## TiNiGe [Pnma], (010) surface, 7.4 Å film
PBEsol results
computed bandgap energy: 0.00 eV

## ordered SnS$_{1.2}$Se$_{0.8}$ [#156], neutral S-on-Se antisite defect (site 2 of 4), calculated in a cell of 45 atoms
revTPSS results
computed widest gap in the density of states around E$_F$: 0.744 eV
computed energy gap between occupied and unoccupied states: 0.744 eV
lab value: undoped SnS1.2Se0.8 (alloy, P-3m1): band gap = 1.71 eV (300 K, piezoreflectance)

## As1 Ga1 In5 P1 Sb4 [#8]
N12 results
computed bandgap energy: 0.00 eV

## Al2 Ni1 Ti1(11-20) slab [#156], slab thickness = 5.6 Å
PET-OMat-S (machine-learned potential) results
E$_{surf}$: 1.34 J m-2

## C5 Hf6 O1(010) slab [#12], slab thickness = 4.9 Å
r²SCAN results
E$_{surf}$: 4.40 J m-2

## Ta2Mo2SSe7 [Pm], Te substituting for Se (site 4 of 7), 1 in 14
HSE06+D3(BJ) results
density of electronic states g(E) within roughly 0.4 eV on either side of the Fermi level: 0.267 states/eV per atom

## Al6 Ni1 Zn2 [#189]
HSE12s results
density of electronic states g(E) within roughly 0.2 eV on either side of the Fermi level: 0.244 states/eV per atom

## C1 Nb2 Sb1(11-20) slab [#166], slab thickness = 9.8 Å
r²SCAN results
E$_{surf}$: 1.91 J m-2